Ag3CuSb3Se8 (R-3m) | r2SCAN | avg. Bader charge (Ag) 0.40 e | avg. Bader charge (Cu) 0.63 e | avg. Bader charge (Sb) 1.01 e | avg. Bader charge (Se) -0.61 e
V2(PO4)3 (P-1) | r2SCAN+U | atomic volume 12.6 Å3/atom; vs experiment: V2(PO4)3 (P21/c): volume 12.20 Å³/atom (diffraction)